compound  space group  case  functional  remark  result  lab value
6H-CdI2  P3m1  2D sheet, 4-layer-thick film  PBE+D3(BJ)  -  electron affinity (EA) 3.97 eV  -
In5AlAs6  P1  substitutional phosphorus impurity at the arsenic site (P_As) (site 4 of 6), on 1 of 12 sublattice sites  DFT (LDA)  doubtful: it includes the strain energy of another functional's geometry  ΔE_sub -0.03 eV  -
open-framework Si (Si24)  -  (0 0 1) face, film thickness: 12.8 Å, termination: H  HSE06@PBE  -  calculated Eg (direct) 1.199 eV  bulk Si (Cmcm): smallest direct gap 1.39 eV (powder, optical absorption edge)
t-ZrO2  -  (1 0 0) face, 10.8 Å slab  DFT-PBEsol  -  surface energy γ 1.17 J/m²  ZrO2 (tetragonal, P42/nmc): mean surface energy 0.9 J/m² (nanostructure, surface enthalpy, nanocrystalline samples, area from XRD crystallite size, oxide melt solution calorimetry)
Nb3Te4  P63/m  (0001) surface, 5.4 Å film  DFT-PBEsol  -  nearest-neighbor distance averaged over all atoms 2.719 Å; film thickness (nucleus to nucleus) 4.191 Å; smallest interatomic separation 2.627 Å  -
BiSbSTe2  C2/m  -  DFT-PBEsol  doubtful: it includes the strain energy of another functional's geometry  ΔHf -0.16 eV atom⁻¹  -
Al2Se2ClBr  Pmm2  neutral lithium in an interstitial position (Li_i), -1.2% biaxial strain in the (001) plane of the ordered structure, 24-atom supercell, referenced to the pure elements  MACE-MPA-0+D3(BJ) (machine-learned potential)  -  defect formation enthalpy ΔHf -1.81 eV  -
Sr2NF  R-3m  -  PBE+D3(BJ)  doubtful  hole effective mass mh* harmonically averaged over directions 2.845 mₑ  -
K4NaAgCl6  Cmmm  -  DFT-PBE  -  effective mass of electrons 0.52 mₑ  -
In2AlP2As  Imm2  (1 0 0) face, 8.3 Å slab  rev-vdW-DF2  doubtful: the k-points may have missed a band edge, or a crossing of bands  electron affinity (EA) 4.10 eV  -
NbSiC2  R3m  -  PET-MAD-S 1.6 (machine-learned potential)  without LO-TO splitting  highest phonon wavenumber at q = 0 (without LO–TO splitting) 762 cm^-1  -
CuBr2  C2/m  substitutional aluminum impurity at the copper site (Al_Cu), 16.7% Al doping, -0.8% biaxial strain in the (001) plane  GFN1-xTB (tight binding)  doubtful: the average over energy may be far from the value at the Fermi level itself, and can even change the other way  electronic DOS in a window of about ±0.4 eV centered on the Fermi energy 0.803 states/eV per atom  -
FeCoPt  Imm2  (1 0 0) face, 3.9 Å slab  SevenNet-0 (machine-learned potential)  -  surface energy γ 2.24 J/m²  -
CaSb2  P21/m  neutral vacancy on the calcium sublattice (V_Ca), supercell of 24 atoms  DFT-PBEsol  -  average outward displacement of the defect's nearest neighbors -0.083 Å; largest displacement of a host atom 0.297 Å  -
W2GeSi3  Fdd2  substitutional tin impurity at the silicon site (Sn_Si) (next to 3 Ge, 2 Si and 5 W), on 1 of 12 sublattice sites  DFT-PBE  doubtful: it includes the strain energy of another functional's geometry  ΔE_sub 1.94 eV  -
ScSb3Se2Te4  -  neutral vacancy on the antimony sublattice (V_Sb) (site 3 of 3) in a sheet, supercell of 20 atoms  DFT-PBE  doubtful: the cell, or its vacuum, may be too small for this result  average outward displacement of the defect's nearest neighbors 0.119 Å; largest displacement of a host atom 0.713 Å  -
Cs2Ga2TeS3  P1  -  PET-OMat-S+D3(BJ) (machine-learned potential)  -  G_VRH 7.73 GPa; modulus of elasticity (Hill average) 19.95 GPa; highest zone-center phonon frequency of the computed cell 365.1 cm^-1; ΔH_mix relative to CsGaS2 (C2/c) and CsGaTe2 (C2/c) 5.360 meV per atom; VRH Poisson's ratio 0.290; polycrystalline longitudinal sound velocity 2.578 km/s  -
SnMoSSe3  Cm  -  PBE+D3(BJ)  -  a-axis lattice constant 13.05 Å; b lattice parameter 6.765 Å; c 6.318 Å; density 6.108 g/cm3; nearest-neighbor distance averaged over all atoms 2.528 Å; β (conventional cell) 109.5 deg  -
Hf2PbSi  Pmn21  (100) surface, 7.9 Å film  DFT-PBE  -  surface energy γ 1.21 J/m²  -
Ni3In2Bi2  C2/m  (0 0 1) face, 10.2 Å slab  DFT-PBEsol  -  surface energy γ 0.87 J/m²  -
SrCu2S2  I4/mmm  (1 0 1) face, 10.7 Å slab  DFT-PBEsol  -  calculated Eg (direct) 0.677 eV  -
Bi3SbS6  Cm  -  PET-OMAD-S+D3(BJ) (machine-learned potential)  doubtful: the cell and its end members may not have kept one structure  ΔH_mix relative to Sb2S3 (C2/m) and Bi2S3 (C2/m) 8.879 meV per atom  -
TaW  Cmmm  -  MACE-MPA-0 (machine-learned potential)  -  mean atomic volume 17.0 A^3/atom  -
AlB2-type MoB2  -  (10-11) face, 4.1 Å slab  DFT (LDA)  doubtful: it includes the strain energy of another functional's geometry  surface energy γ 2.00 J/m²  -